Simulation summary

Formula & Symmetry & Case & Method & Bulk modulus [GPa] & experimental value \\
\hline
Zr3Pt2PdZn3 & P-62m & - & GGA-PBEsol & 153 & - \\
MgTaIrZn & F$\bar{4}$3m & - & SevenNet-0 (machine-learned potential) & 163 & - \\
ScAu$_{4}$Zn$_{3}$ & P4/mmm & - & PET-OMAD-S (machine-learned potential) & 121 & - \\
calcite LuBO3 & R-3c & - & r²SCAN & 161 & - \\
MgSO4 & Cmcm & - & r²SCAN & 80 & bulk modulus = 64.11 GPa (neutron powder diffraction to 6.4 GPa at room temperature) \\
ordered KMgSb$_{0.5}$P$_{0.5}$ & P4mm & 1 + 1 superlattice & PET-OMAD-S (machine-learned potential) & 25 & - \\
cadmium metaarsenate (CdAs$_{2}$O$_{6}$) & P$\bar{3}$1m & - & r²SCAN & 154 & - \\
AuAsS & Cm & - & rVV10 & 42 & - \\